Mg₂CoSe₃ (#8)
functional: r2SCAN+rVV10
E(lowest non-FM order) − E(FM): -165 meV per magnetic atom

wurtzite beryllium selenide
functional: HSE
calculated band gap Eg: 4.12 eV
experiment: BeSe (F-43m): band gap = 4.2 eV

CrRu₃Si₃ (#62)
functional: r²SCAN
ρ_calc: 8.27 g/cm^3
E_compound − E_competing phases: 23 meV/atom
atomization energy per atom: 5.74 eV atom⁻¹
density of states at the Fermi level: 0.26 per eV per atom

MnFeSc₂O₆ (#11)
functional: r2SCAN+U
largest atomic magnetic moment: 3.84 μB
saturation magnetic polarisation Js: 0.00 T
E(lowest non-FM order) − E(FM): -137 meV per magnetic atom

Fe₂Al (#164)
functional: r2SCAN+rVV10
enthalpy of formation: -0.13 eV atom⁻¹

LiMnSe₂ (#227)
functional: r²SCAN
compression modulus: 52 GPa

BaCl₂F₇ (#1)
functional: r²SCAN
calculated minimum vertical gap between the valence and conduction bands: 3.40 eV

Mn₃Zn₂Ge₅ (#65)
functional: r²SCAN
mean atomic volume: 17.4 Å³ per atom

AgScS₂ (#156), (011̄3) surface plane
functional: r²SCAN
remark: perhaps lowered by a distortion
γ_surf: 0.52 J/m2

CaTiVCoCu (#156)
functional: r²SCAN
remark: the magnetic order is undecided
magnetic moment per atom: 0.13 μ_B/atom

NaFe4As12 (Im-3), double counting: fixed, bands: r2scan, kelvin: 600
functional: r2SCAN+DMFT at 600 K with a fixed double counting, paramagnetic
Eg (DMFT, paramagnetic): 0.0 eV
largest dynamically screened local magnetic moment along a single axis in the paramagnetic phase (DMFT): 0.64 μB
largest instantaneous local magnetic moment along one axis from DMFT: 1.68 μB

BeB₂O₄ (#33)
functional: PBE0
magnetic moment per atom: 0.00 μ_B/atom

Ag₃InHfO₅ (#12)
functional: r²SCAN
calculated band gap Eg: 1.18 eV

Fe4Al5 (I4/mmm)
functional: r²SCAN
mean atomic volume: 13.0 Å³ per atom

ferric orthophosphate (FePO₄) (#112)
functional: r2SCAN+U
ρ_calc: 3.19 g/cm^3
E_compound − E_competing phases: 110 meV/atom
experiment: FePO4 (α, trigonal, P3121): density = 3.02 g/cm³

aluminium orthophosphate (AlPO₄) (#82)
functional: r²SCAN
mean atomic volume: 13.3 Å³ per atom
experiment: AlPO4 (P3221): volume = 12.88 Å³/atom (298 K, diffraction)